Computed values

| crystal | symmetry | system | theory | volume [Å³/atom] | experiment |
|---|---|---|---|---|---|
| BrCl2In | P1 | - | r²SCAN+D3(BJ) | 28.3 | - |
| AgGeHgNaSSe3 | P1 | - | AM05 | 26.5 | - |
| CaAg2Ge2 | I4/mmm | +1% uniaxial strain along [110] | DFT (PBEsol) | 19.9 | unstrained CaAg2Ge2 (I4/mmm): volume = 20.49 Å³/atom (diffraction) |
| D022 TaNi3 | I4/mmm | - | r²SCAN+SOC | 12.0 | volume = 12.26 Å³/atom (diffraction) |
| Mn | R-3m | at 10 GPa | DFT (PBEsol) | 10.0 | Mn (I-43m) at ambient pressure: volume = 12.21 Å³/atom (298 K, diffraction) |
| As2GeTe4 | R-3m | - | r²SCAN+rVV10 | 27.7 | - |
| ordered Mo1.5W0.5N | Pmm2 | - | r²SCAN+SOC | 12.0 | - |
| As2Ba | P21/m | - | r2SCAN meta-GGA | 29.3 | As2Ba (Pc): volume = 28.99 Å³/atom (diffraction) |
| LiNaSe | P4/nmm | - | PET-OMat-S+D3(BJ) (machine-learned potential) | 18.9 | - |
| CuSiSr | P63/mmc | - | r2SCAN meta-GGA | 22.6 | - |
| AlBP2 | P3m1 | P = 5 GPa | PBEsol+D3(BJ) | 14.8 | - |
| Ag4Zn2Ga | Cmmm | - | r2SCAN meta-GGA | 17.0 | - |